DFT results

At the mBEEF level, Sr<sub>2</sub>NiPtO<sub>6</sub> (strontium nickel platinum oxide) [P-3m1, #164] (remark: doubtful) shows a hole conductivity effective mass (directional harmonic mean) of 3.223 m_e.

According to MGGAC, KO<sub>2</sub>I [C2/c, #15] has a median photon energy of the optical transitions of 8.189 eV.

According to GLLB-SC, RbIBr<sub>2</sub> [R-3m, #166] (+2.4% uniaxial strain along [0001], other dimensions held) has an electron band mass of 1.01 m_e.

According to DFT-LDA, Ba<sub>2</sub>WAlO<sub>6</sub> (barium tungsten aluminum oxide) [Fm-3m, #225] has a density of electronic states g(E) within roughly 0.2 eV on either side of the Fermi level of 0.445 states/eV per atom.

At the r²SCAN level, Cu<sub>2</sub>ZnCdGa<sub>2</sub>S<sub>6</sub> [P1, #1] (-2.4% biaxial strain in the (001) plane) shows a theoretical direct band gap of 0.853 eV.

According to r²SCAN, ferberite (FeWO<sub>4</sub>) [P2/c, #13] (+1.5% biaxial strain in the (001) plane) has a theoretical band gap of 0.00 eV.

At the GGA-PBEsol level, Cr2NiGe [P4/mmm] shows a ΔH<sub>f</sub> of -0.05 eV atom⁻¹.

At the GGA-PBEsol level, K<sub>2</sub>FeFCl<sub>4</sub> [P4/mmm, #123] (remark: not the ground state; doubtful: two programs disagree under PBEsol) shows a refractive index at 589 nm of 1.792 and an imaginary part of the refractive index at 589 nm of 0.595.

According to HSE, InZnVF<sub>6</sub> (indium zinc vanadium fluoride) [P312, #149] (spins ferromagnetic) has a total magnetic moment per atom of 0.22 μ_B/atom.

According to r²SCAN, Sc<sub>2</sub>CoCGe [C2/m, #12] has a mean atomic volume of 14.1 A^3/atom.

At the r²SCAN level, RbCuF<sub>6</sub> (rubidium copper fluoride) [R-3, #148] shows a ΔH<sub>f</sub> of -1.63 eV atom⁻¹.

According to HSE, CaB<sub>2</sub>Se<sub>4</sub> [I4/m, #87] (on the lattice of CaB2S4) has an electron band mass of 0.67 m_e.

At the GGA-PBEsol level, Sn [Cmcm, #63] (+1.5% biaxial strain in the (001) plane) shows a density of electronic states g(E) within roughly 0.4 eV on either side of the Fermi level of 0.115 states/eV per atom, an E<sub>strained</sub> − E<sub>unstrained</sub> of 4.066 meV per atom and a ⟨σ<sub>∥</sub>⟩ (tension positive) of 1.122 GPa.

At the GGA-PBEsol level, K<sub>2</sub>VBr<sub>6</sub> (potassium vanadium bromide) [Fm-3m, #225] (no spin) shows a mean atomic volume of 29.0 A^3/atom.

At the HSE level, La2MnIr3P4 [P-4m2] shows a mean atomic volume of 16.5 A^3/atom.

At the HSE level, SrAu<sub>2</sub>SnSe<sub>4</sub> (strontium gold tin selenide) [I222, #23] (at 2 GPa) shows a theoretical direct band gap of 1.321 eV.

According to TASK, Ag2TeI6 [R-3] (remark: doubtful) has a hole conductivity effective mass (directional harmonic mean) of 0.983 m_e.

At the r²SCAN level, Cs2PbO2 [P-1] shows an electron band mass of 0.77 m_e.

According to GGA-PBEsol, Hf2VIn [P4/mmm] has a ΔH<sub>f</sub> of -0.09 eV atom⁻¹.

According to r2SCAN+rVV10, K<sub>2</sub>MnBr<sub>4</sub> (potassium manganese bromide) [I4/mmm, #139] (on the lattice of Rb2MnBr4) has a total magnetic moment per atom of 0.71 μ_B/atom.

According to PBEsol+DMFT, the Zr-Mn-Sn compound Zr<sub>6</sub>MnSn<sub>2</sub> [P-62m, #189] (at 2 GPa) has a largest long-lived d-shell local moment in the paramagnetic state of 0.427 Bohr magnetons, a maximum instantaneous local moment of a d shell of 2.039 Bohr magnetons and a mass enhancement m*/m of 1.087.

According to MACE-MPA-0 (machine-learned potential), α-Mg<sub>2</sub>P<sub>2</sub>O<sub>7</sub> has a ΔH<sub>f</sub> of -2.72 eV atom⁻¹.

According to r²SCAN, Cu<sub>2</sub>CdSiSe<sub>2</sub>Te<sub>2</sub> [C2, #5] (on the lattice of Cu2CdSiS2Te2) has a theoretical band gap of 1.02 eV.

At the DFT-LDA level, V2CSb [P63/mmc] (+4.5% biaxial strain in the (0001) plane) shows a density of electronic states g(E) within roughly 0.2 eV on either side of the Fermi level of 0.978 states/eV per atom.

At the SevenNet-l3i5 (machine-learned potential) level, the Sc-Fe-Co compound Sc<sub>2</sub>FeCo<sub>3</sub> [R-3m, #166] shows a G<sub>Hill</sub> of 33.13 GPa, a VRH-averaged elastic modulus E of 90.06 GPa, a second-order elastic constant C<sub>11</sub> of 163.3 GPa, a second-order elastic constant C<sub>12</sub> of 87.62 GPa, a second-order elastic constant C<sub>13</sub> of 70.59 GPa and a second-order elastic constant C<sub>33</sub> of 175.8 GPa.

At the DFT-LDA level, AsOF [P2<sub>1</sub>, #4] shows a ΔH<sub>f</sub> of -1.67 eV atom⁻¹.

At the r2SCAN+D3(BJ) level, GeH3BCl5PSn [P21/m] (at 1 GPa) shows a mean atomic volume of 23.4 A^3/atom.

At the SevenNet-l3i5+D3(BJ) (machine-learned potential) level, cubic BaZrO<sub>3</sub> [Pm-3m, #221] shows a mean atomic volume of 15.2 A^3/atom. Experimentally, it has a volume of 14.73 Å³/atom (diffraction).

At the GW (G₀W₀@r2SCAN) level, PF3 [Ama2] shows a theoretical direct band gap of 10.56 eV and a median photon energy of the optical transitions of 17.41 eV.

At the WC level, B1 ScP shows a mean atomic volume of 18.2 A^3/atom. In experiments on ScP (Fm-3m), the volume is 18.74 Å³/atom (diffraction).

According to HSE, Lu<sub>4</sub>InGaN<sub>2</sub> (lutetium indium gallium nitride) [P-6m2, #187] has a density of electronic states g(E) within roughly 0.2 eV on either side of the Fermi level of 0.373 states/eV per atom, a G<sub>Hill</sub> of 70.50 GPa, a VRH-averaged elastic modulus E of 172.1 GPa, a second-order elastic constant C<sub>11</sub> of 195.2 GPa, a second-order elastic constant C<sub>12</sub> of 52.84 GPa and a second-order elastic constant C<sub>13</sub> of 57.03 GPa.

According to r²SCAN, BiVO<sub>3</sub> (bismuth vanadium oxide) [R3c, #161] (on the lattice of BiNiO3) has a total magnetic moment per atom of 0.40 μ_B/atom.